DFT results

When GeSb2Te4 (GST124) [R3m] is calculated with rev-vdW-DF2, the lattice constant a is 4.281 angstrom, the c is 41.26 angstrom, the crystallographic density D_x is 6.286 g/cm3, the avg. NN distance r_NN is 2.992 angstrom and the average spacing between adjacent layers is 13.75 angstrom. In experiments on GeSb2Te4 (stable, layered, R-3m), the density is 6.467 g/cm³ (calculated from lattice parameters). We ran PBEsol on Li4Mg2SiSn [Cmm2] and found that its lattice constant a is 9.190 angstrom, its unit-cell parameter b is 9.191 angstrom and its c is 6.556 angstrom. We ran PBEsol on a P-on-Si substitution (PSi) in SnGeSi [P-3m1] (25% P) and found that its lattice constant a is 4.191 angstrom, its c is 9.972 angstrom, its mean dopant–neighbour distance over the 4 closest atoms is 2.421 angstrom and its ΔV_atom/V_atom is -0.576 %. When a Cd-on-Mn substitution (CdMn) in MnCuO2 [C2/m] (1 in 9) is calculated with PBEsol (remark: not the ground state), the lattice constant a is 5.500 angstrom, the unit-cell parameter b is 2.949 angstrom, the c is 5.849 angstrom, the mean dopant–neighbour distance over the 4 closest atoms is 2.215 angstrom and the ΔV_atom/V_atom is 1.395 %. When MoTe2 (molybdenum ditelluride) [P21/m] is calculated with PBE+D3(BJ), the lattice constant a is 6.331 angstrom, the unit-cell parameter b is 3.469 angstrom and the c is 13.31 angstrom. In experiments on MoTe2 (P21/m), a = 6.327, b = 3.475 Å (1T' monoclinic, XRD, on the paper's own axes). When an As-on-P substitution (AsP) (next to 6 Mn and 3 Ni) in NiMnP [P-62m] (1 in 9) is calculated with PBE, the lattice constant a is 5.892 angstrom, the c is 3.469 angstrom, the mean dopant–neighbour distance over the 9 closest atoms is 2.469 angstrom and the ΔV_atom/V_atom is 1.474 %. When α-quartz silica [P3121] is calculated with PBEsol, the lattice constant a is 4.945 angstrom and the c is 5.438 angstrom. As measured, it has a = 4.913, c = 5.404 Å (quartz (low, below 573 C)). We ran rev-vdW-DF2 on CoPI [Pca21] and found that its lattice constant a is 5.328 angstrom, its unit-cell parameter b is 8.171 angstrom, its c is 5.885 angstrom, its crystallographic density D_x is 5.622 g/cm3, its avg. NN distance r_NN is 2.281 angstrom and its average spacing between adjacent layers is 8.171 angstrom. When a Cr-on-Mn substitution (CrMn) in MnMg3O4 [Pm-3m] (1 in 4) is calculated with PBEsol, the lattice constant a is 4.257 angstrom, the mean dopant–neighbour distance over the 6 closest atoms is 2.094 angstrom and the ΔV_atom/V_atom is -0.349 %. When a K-on-Sr substitution (KSr) in α-ThSi2-type strontium disilicide (1 in 10) is calculated with r²SCAN, the lattice constant a is 4.452 angstrom, the c is 13.84 angstrom, the mean dopant–neighbour distance over the 12 closest atoms is 3.323 angstrom and the ΔV_atom/V_atom is 0.289 %. When a Pd-on-Ti substitution (PdTi) in ZrTiO4 (zirconium titanate) [I-4m2] (1 in 5) is calculated with PBEsol, the lattice constant a is 3.904 angstrom, the c is 10.11 angstrom, the mean dopant–neighbour distance over the 6 closest atoms is 2.008 angstrom and the ΔV_atom/V_atom is 0.520 %. When Al6N5P [P3m1] is calculated with PBEsol, the lattice constant a is 3.204 angstrom and the c is 15.86 angstrom. When a Cd-on-Ga substitution (CdGa) in GaInPAs [P-4m2] (under +1.5% of biaxial strain in the (001) plane (on the ordered crystal's own axes), 1 in 8) is calculated with PBEsol, the lattice constant a is 4.130 angstrom, the c is 11.52 angstrom, the mean dopant–neighbour distance over the 4 closest atoms is 2.568 angstrom and the ΔV_atom/V_atom is 1.040 %. We ran r²SCAN on Nb14TaC6N9 [Cm] and found that its lattice constant a is 7.725 angstrom, its unit-cell parameter b is 8.980 angstrom and its c is 10.03 angstrom. When Ga substituting for Ge in GeSi3 [Pmc21] (1 in 8) is calculated with r²SCAN, the lattice constant a is 3.852 angstrom, the unit-cell parameter b is 6.702 angstrom, the c is 6.411 angstrom, the mean dopant–neighbour distance over the 4 closest atoms is 2.392 angstrom and the ΔV_atom/V_atom is 0.039 %. We ran PBE on Sn3GeO8 [Pmm2] and found that its lattice constant a is 6.717 angstrom, its unit-cell parameter b is 6.733 angstrom and its c is 6.325 angstrom.